First-principles data

## FeSn2 (space group Fmmm), +1% uniaxial strain along [001]
PBE results
density of states within about 0.4 eV of the Fermi level: 0.569 states/eV per atom
largest spin moment on one atom: 1.885 μB
energy relative to the unstrained cell: 1.000 meV/atom
uniaxial stress, positive in tension: 1.602 GPa
measured: unstrained FeSn2 (C16 (CuAl2 type), I4/mcm): ordered moment 1.64 μB (for Fe, 5 K)

## CaAlSiH (space group P3m1)
rVV10 results
density: 2.267 g/cm³
mean distance to the nearest neighbour: 2.091 Å
lattice constant a: 4.134 Å
lattice constant c: 4.758 Å
mean distance from the Ca site to its 3 nearest neighbours: 2.426 Å
measured: a = 4.133, c = 4.761 Å (powder)

## W$_{2}$MoSi$_{6}$ (space group C222)
MACE-MPA-0 (machine-learned potential) results
remark: without LO-TO splitting
highest zone-center phonon frequency: 430 cm-1

## V$_{4}$Ni$_{4}$SnSi$_{3}$ (space group P-43m)
PET-OMat-S (machine-learned potential) results
volume: 14.5 Å³/atom